r2SCAN predicts that beta-LiAl [Fd-3m] has a lattice constant a of 6.344 Å. As measured, it has a = 6.36 Å.
revPBE gives Bi2SrO6 [P-31m] a lattice constant a of 5.671 Å and a lattice constant c of 5.535 Å. When it is measured, a = 5.541, c = 5.34 Å (diffraction).
rVV10 predicts that CeRh3 [Pm-3m] has a lattice constant a of 4.108 Å. As measured, it has a = 4.012 Å (Cu3Au type).
LAK predicts that orthorhombic PdSe2 has a lattice constant a of 5.858 Å, a lattice constant b of 5.993 Å and a lattice constant c of 8.622 Å. As measured, it has a = 5.72, b = 5.8, c = 7.67 Å (diffraction, on the paper's own axes).
HSE06+D3 gives SrLiBO3 [P21/c] a lattice constant a of 6.327 Å, a lattice constant b of 6.675 Å, a lattice constant c of 7.515 Å and a cell angle β of 121.78 degrees. Measurements on it find a = 6.476, b = 6.684 Å (diffraction, on the paper's own axes).
BLYP gives Pd3Li2B [P4332] a lattice constant a of 6.922 Å. When it is measured, a = 6.753 Å (diffraction).
PBE predicts that B1 YbTe has a lattice constant a of 6.291 Å. As measured, it has a = 6.34 Å (NaCl type).
B3LYP gives fluorite-type SrF2 a lattice constant a of 5.853 Å. When it is measured, a = 5.8 Å (300 K).